According to GGA-PBEsol, ordered MgSe0.5Te0.5 (#123) (remark: doubtful) has a static dielectric constant of 48.7.
At the GGA-PBEsol level, Cu3RbTeSe (#156) (remark: doubtful) shows a static dielectric constant of 8.4.
At the GGA-PBEsol level, ordered NaMgSb0.5P0.5 (#99) ((1,1) superlattice) (remark: doubtful) shows a static dielectric constant of 18.7.
According to GGA-PBEsol, BiSbO3 (Pna21) (+3% uniaxial strain along [100]) has a static dielectric constant of 28.2.
According to r²SCAN, calcium monoaluminate (#11) (under uniaxial strain of -1.2% in the [100] direction) has a static dielectric constant of 9.7.
According to r²SCAN, CdPbNa2Cl6 (#146) (under uniaxial strain of +0.5% in the [1-100] direction) has a static dielectric constant of 10.0.
According to GGA-PBEsol, ordered Al0.8Ga0.2N (#71) (-1.2% (001) biaxial strain) has a static dielectric constant of 20.8.
At the GGA-PBEsol level, Ag2GeCdCl6 (#146) shows a static dielectric constant of 18.9.
According to GGA-PBEsol, TlTeS (#1) (+2.25% (001) biaxial strain) (remark: doubtful) has a static dielectric constant of 46.8.
At the GGA-PBEsol level, InBiF6 (#148) shows a static dielectric constant of 7.9.
At the r²SCAN level, ordered Mg0.75Zn0.25S0.25Te0.75 (#25) shows a static dielectric constant of 8.0.
At the r²SCAN level, zinc monoselenide (#160) shows a static dielectric constant of 9.3. In experiments on ZnSe (cubic, F-43m), the static permittivity is 9.1 (300 K).
According to r²SCAN, GaSnAgF6 (#143) (+3% (0001) biaxial strain) has a static dielectric constant of 29.6.
According to r²SCAN, ordered CdS0.6Se0.2Te0.2 (#44) (remark: doubtful) has a static dielectric constant of 9.9.
According to r²SCAN, burnt lime (#194) (-0.75% (0001) biaxial strain) has a static dielectric constant of 12.4. Experiment gives unstrained CaO (Fm-3m) a static permittivity of 11.8 (283 K, dielectric measurement at 2 MHz).
At the GGA-PBEsol level, ScInS2 (P63/mmc) (remark: doubtful) shows a static dielectric constant of 41.1.
According to r²SCAN, ordered Rb0.25K0.5Na0.25Br (#10) (+1.5% (001) biaxial strain) has a static dielectric constant of 7.2.
At the GGA-PBEsol level, MgGeS2 (R-3m) (remark: doubtful) shows a static dielectric constant of 83.3.
At the GGA-PBEsol level, Sn3CdCaO8 (#8) shows a static dielectric constant of 10.6.
At the GGA-PBEsol level, NbLi2PO6 (#148) shows a static dielectric constant of 66.3.
According to GGA-PBEsol, CaLa2TiO6 (R3) has a static dielectric constant of 32.7.
At the r2SCAN+D4 level, SiO2 (Ibam) shows a static dielectric constant of 4.5. When SiO2 (amorphous) is measured, the static permittivity is 3.9 (298 K).
According to r²SCAN, Ga2SiS (#122) (under uniaxial strain of -1% in the [100] direction) has a static dielectric constant of 13.9.
According to GGA-PBEsol, ZnBeSeTe (#160) (under uniaxial strain of +3% in the [1-100] direction) (remark: doubtful) has a static dielectric constant of 9.8.
According to r²SCAN, Li2BrClF8 (P-4) has a static dielectric constant of 5.4.
At the GGA-PBEsol level, barium metastannate (#63) shows a static dielectric constant of 27.3. As measured, BaSnO3 (Pm-3m) has a static permittivity of 18 (298 K, at 2.5 MHz).
According to r2SCAN+D3(BJ), double perovskite NbLa2LiO6 (+1% (001) biaxial strain) has a static dielectric constant of 33.6.
According to GGA-PBEsol, MgCd3S2Te2 (Fmm2) (remark: doubtful) has a static dielectric constant of 10.3.
At the r²SCAN level, In4YLa3S12 (#6) shows a static dielectric constant of 23.1.
According to r²SCAN, Ti2PtNiGe2 (R3m) (+1% uniaxial strain along [0001]) has a static dielectric constant of 25.3.
At the GGA-PBEsol level, Rb2TlInO4 (P2/m) (+2% biaxial strain in the (010) plane) shows a static dielectric constant of 14.1.
At the r²SCAN level, AuK5I2Br2 (#8) shows a static dielectric constant of 5.3.